TlSe-type thallium indium telluride (101), slab thickness = 8.1 Å by DFT-PBEsol => specific surface energy 0.4 J/m^2
Ir3Rh2 (space group I4/mmm), V_Ir (q = 0) center (next to 4 Ir and 8 Rh), 25-atom simulation cell by DFT-r2SCAN => density of electronic states g(E) within roughly 0.4 eV on either side of the Fermi level 1.029 states/eV per atom
BaAg2InSe4 (space group I-42m), V_Se (q = 0) center, 32-atom cell, chemical potentials of the pure elements by DFT-HSE06 (remark: doubtful: it includes the strain energy of another functional's geometry) => E_f 0.5 eV
LaYS3 (lanthanum yttrium sulfide) (space group P21/m), (110)-oriented surface, slab thickness = 10.6 Å by HISS (remark: doubtful: it includes the strain energy of another functional's geometry) => specific surface energy 0.8 J/m^2
NiSnSb (space group Pmn21), (110) surface, 8.7 Å film by DFT-r2SCAN => vacuum work function 4.5 eV
Zn6InGa8 (space group R-3) by DFT-PBEsol => softest optical mode frequency at q = 0 (negative if unstable) 35.50 cm-1
Ta15W (space group Pm-3m), substitutional vanadium impurity at the Ta site (site 1 of 4), 1 of 30 replaced by DFT-PBEsol => density of electronic states g(E) within roughly 0.4 eV on either side of the Fermi level 1.238 states/eV per atom
Y2CdSe4 (space group I41/amd), P substituting for Se, 1 in 16 by DFT-r2SCAN (remark: doubtful: the moment doesn't fit the electron count, so bands are partly filled on this k-mesh) => total spin magnetic moment of the cell 0.520 μ_B, max. atomic spin moment ms 0.138 μ_B
NbMo2Al8 (100) (space group C2/m), slab thickness = 9.1 Å by DFT-r2SCAN => mean NN distance 2.625 Å, z_max − z_min of the slab's atomic positions 8.436 Å, shortest interatomic distance d_min 2.569 Å
ZrS2 (zirconium(IV) sulfide) (space group R-3m), freestanding sheet, N = 3 layers by HISS => calculated Eg (direct) 3.071 eV
Sc5ZrP6 (space group C2/m) by DFT-HSE06 => density of electronic states g(E) within roughly 0.4 eV on either side of the Fermi level 0.148 states/eV per atom
Sr2Pd2Ag (100) (space group P4/mbm), slab thickness = 14.8 Å by TM => calculated bandgap 0.0 eV
MgCu6Zn6 (space group P6/mmm) by PET-MAD-S 1.6 (machine-learned potential) => isotropic shear modulus μ (Hill approximation) 36.39 GPa, Hill-averaged Young's modulus 97.86 GPa, elastic tensor component C11 165.2 GPa, elastic tensor component C12 87.94 GPa, elastic tensor component C13 58.22 GPa, elastic tensor component C33 206.2 GPa
VCo2Ga3 (space group P4/mmm) by DFT-r2SCAN => heat of formation -0.2 eV atom⁻¹
Y8GaGe3Te4 (space group R-3m), neutral Te-on-Y antisite (next to 3 Ge and 3 Te), 32-atom cell by HISS => density of electronic states g(E) within roughly 0.4 eV on either side of the Fermi level 0.265 states/eV per atom
SmPtSi (space group I41md) by DFT-PBEsol => heat of formation -1.0 eV atom⁻¹
MnPt4Co3Ni (space group Imm2) by DFT-HSE06 => density of electronic states g(E) within roughly 0.4 eV on either side of the Fermi level 0.390 states/eV per atom, electron spin polarization in an energy window around EF -4.58 %, max. atomic spin moment ms 4.163 μ_B
Pt2PdNi6 (space group P42/mnm), (100) surface, 15.3 Å film by EAM (force field) => specific surface energy 2.5 J/m^2
La2Zr2O7 (lanthanum zirconium oxide) (space group Fd-3m), P_O center (next to 4 La), 1 of 28 replaced by SevenNet-0 (machine-learned potential) => energy of substitution 7.9 eV
GaAlAsSb (space group P3m1), neutral Al-on-As antisite, 36-atom cell by PBEsol0 => total spin magnetic moment of the cell 2 μ_B, max. atomic spin moment ms 0.091 μ_B
V3Mo5N8 (space group P-6m2), Ti_V center (site 1 of 2), 16.7% Ti doping by v2-sregTM => electron spin polarization in an energy window around EF -4.08 %, total spin magnetic moment of the cell 1.362 μ_B, max. atomic spin moment ms 0.438 μ_B
TiAgZn6 (space group P4/mmm), Sc substituting for Ti, 1 in 4 by DFT-PBEsol => density of electronic states g(E) within roughly 0.4 eV on either side of the Fermi level 0.356 states/eV per atom
Ir3CoSi2 (110) (space group Pmc21), slab thickness = 10.4 Å by HSEsol (remark: doubtful) => vacuum work function 5.1 eV
Ru3RhPt (space group P3m1), Pd_Rh center (next to 6 Rh and 6 Ru), 16.7% Pd doping by DFT-PBEsol => density of electronic states g(E) within roughly 0.4 eV on either side of the Fermi level 1.077 states/eV per atom
Mn5Rh (10-10) (space group P-62m), slab thickness = 11.3 Å by DFT-HSE06 => calculated bandgap 0.0 eV
YWO4 (space group C2/c) by DFT-r2SCAN => unit-cell parameter a 6.758 Å, lattice parameter b 10.99 Å, cell length c 5.037 Å
Ca2Pd3Sb (10-10) (space group P63/mmc), slab thickness = 9.7 Å by DFT-PBEsol => vacuum work function 3.0 eV
SrAuP, (100) film, about 8 Å thick (on the ordered crystal's own axes), with Hg for the outermost Au by DFT-PBEsol => mean NN distance 2.631 Å, vertical height h between the lowest and highest atoms 6.871 Å, dNN between a substituted site and the rest of the film 2.500 Å
Sc6IrRh3Cu2 (space group Cm) by DFT-r2SCAN => V/N 17 Å3/atom
WCo5Pt6 (space group Cmmm), (010) surface, 17.0 Å film by r2SCAN+rVV10 => specific surface energy 2.6 J/m^2
RhPd2In6 (11-20) (space group P-3m1), slab thickness = 6.7 Å by DFT-HSE06 (remark: doubtful) => density of electronic states g(E) within roughly 0.2 eV on either side of the Fermi level 0.407 states/eV per atom
zero-dimensional perovskite tetracesium lead hexabromide (space group R-3c) by DFT-HSE06 => unit-cell parameter a 13.98 Å, cell length c 17.48 Å [observed: a = 13.719, c = 17.308 Å (trigonal zero-dimensional halide, powder, 298 K, hexagonal setting, synchrotron XRD)]